| formula | symmetry | case | functional | remark | result | expt. |
|---|---|---|---|---|---|---|
| inverse spinel magnesium gallate | Imma | - | DFT-r2SCAN | - | longest distance from Ga to its first shell of neighbours 2.014 Å | - |
| AuAg3 | Cmmm | +2.4% shear strain between [010] and [100] | MACE-MPA-0 (machine-learned potential) | - | energy relative to the unstrained cell 1.307 meV/atom; shear stress 0.973 GPa | - |
| zinc blende ZnS | F-43m | (001)-plane biaxial strain: +1% | DFT (LDA) | - | calculated band gap 2.05 eV | unstrained ZnS (sphalerite, F-43m): band gap = 3.6 eV |
| Pb3ZrTi2O9 | Pmm2 | (100)-plane biaxial strain: +1% | DFT-r2SCAN | - | energy relative to the unstrained cell 1.183 meV/atom; mean in-plane stress, positive in tension 1.640 GPa | - |
| Ta2Nb4AsP5 | Cm | +2% uniaxial strain along [010] | DFT-PBEsol | - | energy relative to the unstrained cell 4.625 meV/atom; uniaxial stress, positive in tension 4.715 GPa | - |
| Ni4MnCu3 | I4/mmm | (001)-plane biaxial strain: +1.5% | MACE-MPA-0 (machine-learned potential) | - | volume 11.8 Å³/atom | - |
| LaCuTa2O7 | I-4m2 | - | SevenNet-l3i5 (machine-learned potential) | - | shear modulus (Hill average) 54.13 GPa; Young's modulus (Hill average) 140.2 GPa; elastic constant C11 291.8 GPa; elastic constant C12 43.33 GPa; elastic constant C13 77.88 GPa; elastic constant C33 117.8 GPa | - |
| 3C-aluminum nitride | - | (111)-plane biaxial strain: +1% | MACE-MPA-0+D3(BJ) (machine-learned potential) | - | volume 10.7 Å³/atom | unstrained AlN (P63mc): volume = 10.43 Å³/atom (diffraction) |
| Li2RhScO4 | P-3m1 | - | MACE-MPA-0 (machine-learned potential) | - | volume 12.6 Å³/atom | - |
| wurtzite gallium arsenide | - | at 0.5 gigapascals | DFT-PBE | - | change in volume -0.783 % | - |
| GeHf5N8 | I-4 | -2.25% biaxial strain in the (001) plane | DFT-PBE | - | volume 14.8 Å³/atom | - |
| ScInN2 | R-3m | at 4 GPa | DFT-PBEsol | - | change in volume -1.938 % | - |
| NaNb4O5F | P4/mmm | - | DFT-PBEsol | - | energy of formation -2.38 eV/atom | - |
| WNbSe3Te | P3m1 | (0001)-plane biaxial strain: +3% | r2SCAN+rVV10 | - | density of states within about 0.2 eV of the Fermi level 0.512 states/eV per atom | - |
| In4NPAs2 | P1 | P1 site ordering, fraction of unlike pairs = 50% | r2SCAN+D3(BJ)-ATM | doubtful: it includes the strain energy of another functional's geometry | energy relative to the Cm order with 46% unlike pairs -9.610 meV/atom | - |
| InSbTe3 | Cm | at 1 gigapascals | DFT (LDA) | - | calculated band gap 0.00 eV | - |
| CuBi2ScSe5 | P3m1 | - | PET-OMAD-S (machine-learned potential) | doubtful: it includes the strain energy of another functional's geometry | energy of formation -0.64 eV/atom | - |
| ordered PdGe0.5Si0.5 | Pmn2_1 | - | RPBE | - | calculated band gap 0.00 eV | - |
| Cu2InGaSe4 | I-4 | +1.5% uniaxial deformation along [001] | vdW-DF | - | energy relative to the unstrained cell 0.636 meV/atom; uniaxial stress, positive in tension 0.507 GPa | - |
| HfZrGe2O8 | C222 | - | SevenNet-l3i5 (machine-learned potential) | - | bulk modulus 164 GPa | - |
| RhRu2Ag | P3m1 | - | AM05 | - | density of states within about 0.2 eV of the Fermi level 1.062 states/eV per atom; mean Fermi velocity 3.640 10⁵ m/s | - |
| orthorhombic perovskite barium metaplumbate | - | +1% uniaxial deformation along [100], cell otherwise fixed | DFT-r2SCAN | - | mean electron mass 0.57 m_e | - |
| TaNb2Si3C6 | P3m1 | - | DFT-PBEsol | - | volume 12.1 Å³/atom | - |
| V2TaNbO8 | C2/m | (100) biaxial strain, ε_∥ = +3%, ε_⊥ = 0 | PET-OMat-S (machine-learned potential) | - | energy relative to the unstrained cell 28.81 meV/atom; mean in-plane stress, positive in tension 12.53 GPa | - |